Simulation summary

At the HSE06 level, a neutral V_{Sc} center (3-fold site) in Sc₅Ir₃ (P6₃/mcm) (32-atom cell) shows a density of electronic states g(E) within roughly 0.4 eV on either side of the Fermi level of 0.559 states/eV per atom.
According to r2SCAN, the (1 1 0) surface plane of Mg₄Sc₅Ni (P4/mmm) (9.0 Å film) has a surface energy per unit area of 1.15 J m-2.
According to MACE-MPA-0 (machine-learned potential), an As_{P} center (site 1 of 6) in InAlP₂ (Cm) (1 in 18) has an energy of substitution of 0.14 eV.
According to PBEsol, the (112̄0) surface plane of Cd₅S₂Se₃ (R3m) (6.3 Å film) has an EA of 4.14 eV.
According to PBEsol, Ca substituting for Na in Cs2NaYbCl6 (Fm-3m) (1 in 4) (remark: doubtful) has a lattice parameter a of 10.63 Å and a change in average atomic volume of 0.752 %.
According to r2SCAN, ScVFe₂ (P4/mmm) has a density of electronic states g(E) within roughly 0.2 eV on either side of the Fermi level of 0.466 states/eV per atom.
At the r2SCAN level, the (001) surface of YbNi4P2 (P42/mnm) (8.8 Å film) shows a calculated E_g of 0.00 eV. When bulk YbNi4P2 (P42/mnm) is measured, the band gap is 0 eV (a metal, no gap).
At the r2SCAN level, a Pb_{Si} center in C54-TiSi₂ (1 in 24) shows a density of electronic states g(E) within roughly 0.4 eV on either side of the Fermi level of 0.357 states/eV per atom.
At the HSE06 level, a Ni_{Al} center in C38-type MnAlGe (1 in 8) shows a density of electronic states g(E) within roughly 0.4 eV on either side of the Fermi level of 0.261 states/eV per atom, a spin polarization P close to the Fermi level of -10.67 %, a net spin magnetisation per cell of 29.62 Bohr magnetons and a max. atomic spin moment m_s of 3.876 Bohr magnetons.
At the HSE06 level, a Cd_{Ti} center in MgTi₂O₄ (I4₁/amd) (1 in 8) (remark: doubtful: the cell isn't fully relaxed) shows an energy of substitution of 3.64 eV.
At the HSE06 level, Sb₃AsN₄O₄ (P1) shows a CBM effective mass of 0.48 m0.
According to HSE06, a neutral V_{Zn} center (5-fold site) in La₂PtZn₃Ga₄ (P4̄m2) (40-atom cell) has a density of electronic states g(E) within roughly 0.4 eV on either side of the Fermi level of 0.385 states/eV per atom.